{"compound": "orthorhombic Nb1 Te5", "space_group": "Cmcm, orthorhombic", "method": "rVV10", "volume per atom [Å³ per atom]": 32.6}
{"compound": "rhombohedral Al3 Mn1 S8 Zn2", "space_group": "R-3m, rhombohedral", "method": "DFT (r2SCAN)", "volume per atom [Å³ per atom]": 18.0}
{"compound": "orthorhombic C2 Pt1 V5", "space_group": "Immm, orthorhombic", "method": "DFT (PBEsol)", "volume per atom [Å³ per atom]": 11.2}
{"compound": "orthorhombic Cr4 In1 Mo1 V6", "space_group": "Immm, orthorhombic", "method": "hybrid DFT (HSE06)", "volume per atom [Å³ per atom]": 13.2}
{"compound": "Zn4Cd3InGa4", "space_group": "I4mm", "method": "DFT (r2SCAN)", "volume per atom [Å³ per atom]": 18.8}
{"compound": "tetragonal Au1 Pd1 Sn2 Sr1", "space_group": "P4/nmm, tetragonal", "method": "DFT (PBEsol)", "volume per atom [Å³ per atom]": 23.4}
{"compound": "cubic Ir1 V7", "space_group": "Im-3m, cubic", "method": "DFT (r2SCAN)", "volume per atom [Å³ per atom]": 13.2}
{"compound": "orthorhombic Al5 Mn1 Rh6", "space_group": "Cmmm, orthorhombic", "method": "DFT (PBEsol)", "volume per atom [Å³ per atom]": 13.2}
{"compound": "orthorhombic Al2 Co1 Cu1", "space_group": "Cmme, orthorhombic", "method": "DFT (LDA)", "volume per atom [Å³ per atom]": 11.8}
{"compound": "monoclinic Hg1 Pb4 Se5", "space_group": "C2/m, monoclinic", "method": "DFT (PBEsol)", "volume per atom [Å³ per atom]": 27.3}
{"compound": "Mn6Fe3CoGe6", "space_group": "P312", "method": "MACE-MPA-0 (machine-learned potential)", "volume per atom [Å³ per atom]": 13.2}
{"compound": "D019 WCo3", "method": "EAM (force field)", "volume per atom [Å³ per atom]": 12.1, "measured": "volume 11.69 Å³/atom (diffraction)"}
{"compound": "hexagonal Ir1 Ta3 Zr2", "space_group": "P63/mmc, hexagonal", "method": "DFT (r2SCAN)", "volume per atom [Å³ per atom]": 19.3}
{"compound": "LiLuTe2", "space_group": "P-3m1", "method": "hybrid DFT (HSE06)", "volume per atom [Å³ per atom]": 27.6}
{"compound": "tetragonal Bi4 Cd3 K4 Sr1", "space_group": "I-42m, tetragonal", "method": "PET-OMAD-S (machine-learned potential)", "volume per atom [Å³ per atom]": 35.4}
{"compound": "orthorhombic Cd1 Pb3 Se1 Te3", "space_group": "Amm2, orthorhombic", "method": "DFT (r2SCAN)", "volume per atom [Å³ per atom]": 32.3}
{"compound": "Zr6PdTe2", "space_group": "P-62m", "method": "DFT (PBEsol)", "volume per atom [Å³ per atom]": 21.2}
{"compound": "Sb2SSe2", "space_group": "R-3m", "method": "HSE06+D3", "volume per atom [Å³ per atom]": 26.1}
{"compound": "monoclinic Ce3 P4 Rh4 Y1", "space_group": "C2, monoclinic", "method": "DFT (r2SCAN)", "volume per atom [Å³ per atom]": 19.0}
{"compound": "Sr3In4Ge2", "space_group": "C2/m", "method": "DFT (r2SCAN)", "volume per atom [Å³ per atom]": 28.5}
{"compound": "monoclinic Hg2 S3 Se1 Zn2", "space_group": "Cm, monoclinic", "method": "hybrid DFT (HSE06)", "volume per atom [Å³ per atom]": 23.6}
{"compound": "monoclinic Cd2 Hg3 S2 Se2 Te1", "space_group": "Pm, monoclinic", "method": "DFT (PBEsol)", "volume per atom [Å³ per atom]": 28.4}
{"compound": "orthorhombic Co2 Ni1 Pd3 Ti6", "space_group": "Cmmm, orthorhombic", "method": "hybrid DFT (HSE06)", "volume per atom [Å³ per atom]": 14.1}
{"compound": "Fr3HBrF", "space_group": "C2/m", "method": "hybrid DFT (HSE06)", "volume per atom [Å³ per atom]": 40.3}